Simulation summary

| Formula | Symmetry | Functional | Result | observed |
|---|---|---|---|---|
| Sc3MgFe2Si4 | Cm | r2SCAN meta-GGA | calculated band-gap energy 0.00 eV | - |
| Cs3HgI5 | I4/mcm | DFT (PBE) | density ρ 4.32 g/cm3; signed distance to the hull of all other phases (positive above) 13 meV atom⁻¹; cohesive energy 2.15 eV atom⁻¹ | - |
| Fe2GaIrO6 | R3 | r2SCAN meta-GGA | net magnetic moment μ 0.00 Bohr magnetons per atom | - |
| ReNiSi | P-62m | r2SCAN meta-GGA | formation energy from the elements -0.35 eV atom⁻¹ | - |
| Cs3TaTe3Cl2 | P63/mcm | a learned potential, on a structure that the potential relaxed and DFT didn't | volume of the MLFF-optimized structure without DFT optimization 34.37 Å³ per atom; MLIP formation energy (MLIP-relaxed structure, no DFT relaxation) -1.283 eV atom⁻¹; MLIP energy above competing phases (MLIP-relaxed structure, no DFT relaxation) 140 meV atom⁻¹ | - |
| KTiF4 | P4/mmm | r2SCAN+U | formation energy from the elements -3.47 eV atom⁻¹ | - |
| HgIBr | P213 | HSE06 hybrid DFT | calculated band-gap energy 3.05 eV | HgIBr (alloy, Cmc21): band gap 2.7 eV (approximate absorption edge from UV-vis diffuse reflectance) |
| PrFeSi2 | Cmcm | DFT (PBE) | modulus of elasticity in shear 80 GPa; Young's modulus of elasticity 194 GPa | - |